NdAg2In (Fm-3m): theory against experiment

Volume
- calculated, DFT (r2SCAN): 22.24 Å³/atom
- lab: 21.84 Å³/atom (diffraction)